At the HSE06 hybrid DFT level, Rb4K8SbAsBi2 (space group Imm2) shows a computed lowest direct bandgap of 0.490 eV.
At the HSE06 hybrid DFT level, AuInGeS4 (space group I-4) (lattice parameters set to AgInGeS4 values) shows a computed lowest direct bandgap of 2.135 eV.
At the HSE06 hybrid DFT level, Pb2Sn2HgS5 (space group Cm) shows a computed lowest direct bandgap of 1.032 eV.
At the HSE06 hybrid DFT level, cubic double perovskite strontium aluminum tantalate (-2% uniaxial strain parallel to [110]) shows a computed lowest direct bandgap of 4.683 eV and a median optical transition energy of 10.74 eV.
According to r²SCAN+rVV10, Li2MoTe4 (space group I-42m) (at 2 GPa) (remark: doubtful: the gap is so narrow that the bands may be crossed or inverted) has a computed lowest direct bandgap of 0.650 eV.
At the HISS+SOC level, C2Cl3N (space group P21/c) (at 1.5 GPa) shows a computed lowest direct bandgap of 6.548 eV and a harmonic average of the effective mass of holes over crystal directions of 2.880 m₀.
At the HSE06 hybrid DFT level, orthorhombic-II hafnium dioxide (+2% uniaxial strain parallel to [010]) shows a computed lowest direct bandgap of 5.172 eV and a median optical transition energy of 10.52 eV. Experiment gives unstrained HfO2 (monoclinic, P21/c) a smallest direct gap of 5.61 eV (powder, 300 K, diffuse reflectance).
At the DFT-LDA level, C6H10INO2 (space group P-1) (at 4 GPa) shows a computed lowest direct bandgap of 3.525 eV.
According to mBJ, YAlB2O6 (space group R-3) has a computed lowest direct bandgap of 7.106 eV.
At the DFT (PBEsol) level, AcInOS2 (space group P4/nmm) shows a computed lowest direct bandgap of 1.214 eV.
At the revM06 level, C2H5NO2 (space group P31) (pressure: 4 GPa) shows a computed lowest direct bandgap of 9.059 eV. As measured, C2H5NO2 (P31) at ambient pressure has an optical gap of 4.86 eV (UV-vis transmission).
According to GW (G0W0 from r²SCAN), Ga2B3N5 (space group Cm) has a computed lowest direct bandgap of 5.177 eV.
According to HSE06+D3(BJ), C18H14O2S2 (space group P-1) (pressure: 4 GPa) has a computed lowest direct bandgap of 1.601 eV and a harmonic average of the effective mass of holes over crystal directions of 1.337 m₀.
According to AM05, CuMgAlSe3 (space group Cm) (lattice parameters set to CuCdAlSe3 values) has a computed lowest direct bandgap of 0.708 eV.
At the HSE06+D3 level, C4Cl3CoO4Si (space group R3) (+0.75% uniaxial strain parallel to [11-20]) shows a computed lowest direct bandgap of 5.438 eV, a strain-induced change in total energy of -0.004 meV/atom and a uniaxial stress (+ tensile, − compressive) of 0.052 GPa.
According to DFT (PBEsol), Mg2AsBiO6 (space group R3) (lattice parameters set to Mg2ScBiO6 values) has a computed lowest direct bandgap of 2.550 eV.